{"compound": "copper(I) aluminate", "space_group": "I-42d, #122", "system": "+0.8% biaxial strain in the (001) plane", "method": "rigid-ion Morse (force field)", "volume [Å³/atom]": 9, "expt.": "unstrained CuAlO2 (R-3m): volume 10.04 Å³/atom (diffraction)"}
{"compound": "Ti3Bi", "space_group": "P63/mmc", "method": "r²SCAN+SOC", "density of states within about 0.2 eV of the Fermi level [states/eV per atom]": 1.457}
{"compound": "ordered MoS0.5Te1.5", "space_group": "P3m1, #156", "method": "PBE", "remark": "doubtful: it includes the strain energy of another functional's geometry", "formation energy [eV/atom]": -0.3}
{"compound": "HfSiS", "space_group": "P4/nmm, #129", "method": "optB88-vdW", "lowest optical phonon at the zone centre (negative if imaginary) [cm⁻¹]": 88.12}